The (010) surface of Na2CuO2 [Immm] (6.8 Å film) was studied in GGA-PBE, where its max. atomic spin moment ms equals 0.479 Bohr magnetons.
An As_Ge center in HfGe [#164] (12.5% As) was studied in GGA-PBE, where its unit-cell edge length a equals 3.605 Å, its lattice constant c equals 7.471 Å, its mean distance between the dopant and its 3 nearest neighbours equals 2.531 Å and its relative change in mean atomic volume equals 2.206 %.
Within r2SCAN meta-GGA, a C_N center in In2NAs [#156] (1 in 9) is found to have a density of states N(E) averaged over approximately EF ± 0.4 eV of 0.149 states/eV per atom.
Within DFT-LDA, the (11-20) surface of Ga3P2As [P3m1] (5.8 Å film) is found to have a computed direct gap Eg,dir of 0.524 eV.
Within GGA-PBEsol, a sheet of 4H-NbSe2 [P-6m2] (1 layer) (remark: doubtful: it includes the strain energy of another functional's geometry) is found to have a heat of formation of -0.8 eV atom⁻¹.
The (11-20) surface of δ-AuSn [P63/mmc] (4.3 Å film) was studied in DFT-LDA, where its E_surf equals 0.8 J/m^2.
Fe4Ni [#12] was studied in EAM (force field), where its lowest zone-centre optic mode frequency (negative when imaginary) equals 127.5 cm-1.
In the lab, bulk Sr (Fm-3m) shows a band gap of 0 eV (a metal, no gap). Within revPBE, the (001) facet of fcc strontium (12.0 Å film) is found to have a computed Eg of 0.0 eV.
Sb substituting for C in α-cristobalite-like CO2 [P41212] (12.5% Sb) was studied in LAK, where its net spin magnetization integrated over the cell equals 1 Bohr magnetons and its max. atomic spin moment ms equals 0.265 Bohr magnetons.
Within MS2, the (0001) facet of elemental ruthenium (4.2 Å film) is found to have a density of states N(E) averaged over approximately EF ± 0.2 eV of 1.322 states/eV per atom.
In experiments on bulk BAs (F-43m), the smallest direct gap is 4.12 eV (298 K, ellipsometry). Within r2SCAN meta-GGA, a sheet of BAs [Fmm2] (4 layers) is found to have a computed direct gap Eg,dir of 0.683 eV.
Within PET-OMAD-S (machine-learned potential), the (11-20) facet of Si2CGe [#156] (3.4 Å film) is found to have an E_surf of 0.6 J/m^2.
Al2In2P2AsSb [Pmm2] was studied in r2SCAN meta-GGA, where its direction-averaged hole mass mh (harmonic mean) equals 0.189 m_0.
Within GGA-PBEsol, Li2InGaO4 [#164] is found to have a direction-averaged hole mass mh (harmonic mean) of 1.451 m_0.
Measurements on bulk SiO2 (P42/mnm) find an optical gap of 8.75 eV (single crystal, 290 K, optical absorption threshold). Within PBE+D3(BJ), the (0001) facet of alpha-quartz silicon(IV) oxide [#154] (5.5 Å film) is found to have a computed direct gap Eg,dir of 3.702 eV.
A Ga_Ge center in GeSiC2 [#115] (1 in 8) was studied in DFT-LDA (remark: doubtful: it includes the strain energy of another functional's geometry), where its substitutional energy equals 1.1 eV.
Within PBEsol+D3, the (010) surface of In3AlGa2P3As3 [Cm] (18.3 Å film) is found to have an IP of 4.8 eV.
Within r2SCAN meta-GGA, W3MoS4Te4 [#6] (remark: doubtful: it includes the strain energy of another functional's geometry) is found to have a heat of formation of -0.5 eV atom⁻¹.
Within GGA-PBE, N substituting for C in C [I41/amd] (under -1% of biaxial strain in the (001) plane, 1 in 32) (remark: doubtful: it includes the strain energy of another functional's geometry) is found to have a substitutional energy of 4.6 eV.
Within SCAN, Ba3SrH6N2Se12 [P-6] (remark: doubtful: it includes the strain energy of another functional's geometry) is found to have a heat of formation of -0.6 eV atom⁻¹.
A Ti_Hf center in HfZrC [#31] (1 in 8) was studied in GGA-PBE (remark: doubtful: it includes the strain energy of another functional's geometry), where its substitutional energy equals 0.2 eV.
The (110) facet of NiAu [#123] (10.4 Å film) was studied in GGA-PBE, where its average nearest-neighbor distance equals 2.631 Å, its film thickness measured between the outermost atomic centers equals 8.392 Å and its shortest interatomic distance d_min equals 2.590 Å.
When GeSe (Pnma) is measured, the electron affinity is 4.27 eV (ionisation energy less the band gap). A sheet of alpha-GeSe [Pnma] (2 layers) was studied in rev-vdW-DF2, where its conduction band minimum below the vacuum level equals 3.7 eV.
A Sr_Ba center in barium boride [#221] (1 in 4) was studied in HSE06 hybrid DFT, where its computed maximum gap around the Fermi energy equals 0.287 eV and its computed highest occupied to lowest unoccupied eigenvalue gap equals 0.287 eV.
An I_Se center in β-indium(II) selenide (1 in 16) was studied in PBE+D3(BJ) (remark: doubtful), where its substitutional energy equals 0.7 eV.
Within PBEsol0, an atomically thin sheet of CdCl2-type cobaltous chloride [#166] (4 layers) is found to have a total magnetic moment per atom of 1.0 Bohr magnetons per atom.
Within r2SCAN meta-GGA, a neutral Va_Se center (site 2 of 2) in KNaLi2Se2 [#99] (24-atom cell, from the pure elements) (remark: doubtful: it includes the strain energy of another functional's geometry) is found to have an E_form of 4.8 eV.
An atomically thin sheet of Al2BN3 was studied in GGA-PBEsol (remark: doubtful: the cell and its end members may not have kept one structure), where its enthalpy of mixing from the two-dimensional end members BN and AlN of the same structure type equals 103.5 meV per atom.
The (110) surface of zinc-blende NbN [F-43m] (6.7 Å film) was studied in GGA-PBE, where its density of states N(E) averaged over approximately EF ± 0.2 eV equals 0.219 states/eV per atom.
Within SCAN, the (11-20) facet of CdSiN2 [#160] (9.5 Å film) is found to have an IP of 5.2 eV.
The (100) facet of Lu2Pd2Pb [#127] (7.7 Å film) was studied in r2SCAN meta-GGA, where its average nearest-neighbor distance equals 2.839 Å, its film thickness measured between the outermost atomic centers equals 5.878 Å and its shortest interatomic distance d_min equals 2.788 Å.
Within GGA-PBE, the (001) facet of RbBiO2 [#15] (5.0 Å film) is found to have a computed direct gap Eg,dir of 2.406 eV.